r2SCAN run on AlCu5NiKAs2 [R3m, #160] finished: bulk modulus B = 75 GPa
r2SCAN run on CaBa3NaB3N6(10-10) surface [R-3m, #166] finished: surface energy γ = 1.94 J/m²
r2SCAN run on WNa5SbSe8 [C2, #5] finished: shear modulus = 7 GPa, Young's modulus of elasticity = 17 GPa
r2SCAN run on CuAc2O4 [P4/nmm, #129] finished: elongation of the Wulff shape = 1.02, flatness of the minimum-surface-energy crystal shape = 1, Wulff area fraction of the main facet family = 48 %, surface energy weighted by Wulff facet area fractions = 0.90 J/m², formation energy of a 5 nm nanoparticle = -2.696 eV atom⁻¹, sphericity Ψ of the equilibrium particle shape = 0.93
r2SCAN run on Rh2NiTi(001) surface [Cmcm, #63] finished: workfunction = 4.67 eV
r2SCAN run on W18C19 [P-6, #174], interstitial H atom (H_{i}) finished: binding energy for single-H insertion = 0.75 eV, effective volume of one added hydrogen atom = 0.8 Å^3, change in total magnetic moment of the cell on adding one H atom = 0.00 μB
HSEsol run on SnCd5Mg12Se6S12 [Cm, #8] finished: computed band gap Eg = 1.85 eV
r2SCAN run on Pt4Si(131) surface [Cmmm, #65] finished: workfunction = 5.48 eV
Boltzmann equation in PET-MAD, on a structure that the potential relaxed and DFT didn't run on NiScAs [F-43m, #216], temperature: 300 finished: mean LTC at room temperature (phonon Boltzmann equation, machine-learned force field) = 10.25 W/(m K), κph at room temperature along the most thermally conductive direction, from the BTE using a machine learning potential (MLP) = 10.25 W/(m K), smallest principal value of the MLIP-based BTE lattice thermal conductivity tensor at room temperature = 10.25 W/(m K), MLIP-based Boltzmann-transport lattice thermal conductivity anisotropy (highest/lowest direction) at room temperature = 1.00, MLIP-BTE average κ_lat at room temperature with no isotope scattering = 10.50 W/(m K), average fractional linewidth Γ/ω at room temperature from the phonon BTE with an ML potential = 0.77 %
r2SCAN run on SnTi3N2(0001) surface [P63/mmc, #194] finished: workfunction = 4.91 eV
r2SCAN+rVV10 run on Ti4Hf15C16As4 [R-3m, #166] finished: formation energy per atom = -1.06 eV atom⁻¹
HSE06 run on Pt3Se2S4 [P3m1, #156] finished: computed minimum direct band gap = 1.30 eV, computed band gap with SOC = 0.82 eV
r2SCAN run on SnZr2K2O7 [Pnma, #62] finished: formation energy per atom = -2.79 eV atom⁻¹
r2SCAN run on RhNi [I41/amd, #141] finished: largest atomic magnetic moment = 0.96 μB, saturation magnetization = 0.78 T, absolute DOS spin polarization at EF = 18 %, energy by which FM order is favored over the best competing order = 13 meV per magnetic atom
HSE06 run on ilmenite TiNiO3 [R-3, #148] finished: computed minimum direct band gap = 4.40 eV, density = 5.11 g/cm^3, signed distance to the hull of all other phases (positive above) = 0 meV per atom [measured: density = 5 g/cm³ (hexagonal, 298 K)]
r2SCAN run on NiCo3Si8 [P4/mmm, #123] finished: shear modulus = 85 GPa, Young's modulus of elasticity = 221 GPa
HSE06 run on In2Se5 [C2, #5] finished: computed band gap Eg = 1.85 eV
r2SCAN run on Au2HfAl [Fm-3m] finished: magnetization M = 0.00 μB per atom
r2SCAN+rVV10 run on LuLa4ON4 [C2/m, #12] finished: bulk modulus B = 138 GPa
r2SCAN+rVV10 run on CaKSb [P4/nmm, #129] finished: shear modulus = 11 GPa, Young's modulus of elasticity = 27 GPa
r2SCAN run on Pt12TaMg3 [P4/mmm, #123] finished: bulk modulus B = 221 GPa
r2SCAN run on Na2As7Te12 [C2/m] finished: bulk modulus B = 29 GPa
r2SCAN+rVV10 run on LaTeBr [Pnma, #62] finished: density = 5.34 g/cm^3, signed distance to the hull of all other phases (positive above) = 62 meV per atom, atomisation energy per atom = 4.76 eV atom⁻¹
r2SCAN+rVV10 run on TlO(OH) [Cmc21] finished: shear modulus = 26 GPa, Young's modulus of elasticity = 70 GPa
r2SCAN+U, scaled to measurement run on CdPbBr4 [P2/c, #13] finished: Mn²⁺ emission energy (r2SCAN+U) = 2.00 eV
r2SCAN run on PaSr2N3(131) surface [C2/m, #12] finished: surface energy γ = 0.73 J/m²
r2SCAN+rVV10 run on TaSe2 [P-6m2, #187] finished: V/N = 22.3 A^3/atom [measured: TaSe2 (P63/mmc): volume = 21.75 Å³/atom (diffraction)]
r2SCAN run on SrCa2CdS4 [Cmmm] finished: bulk modulus B = 63 GPa
HSE06 run on Al2BaO4 [R-3m, #166] finished: computed minimum direct band gap = 5.50 eV [measured: Al2BaO4 (P63): band gap = 5.8 eV (approximate)]
HSE06 run on MgZn4O5 [I-4] finished: V/N = 11.9 A^3/atom
r2SCAN+rVV10 run on Ga11ZnCd11Ag12GdTe36(001) surface [Cm, #8] (remark: may be polar) finished: surface energy γ = 0.40 J/m²
HSEsol run on In18TlSb5S36 [Pm, #6] finished: V/N = 22.8 A^3/atom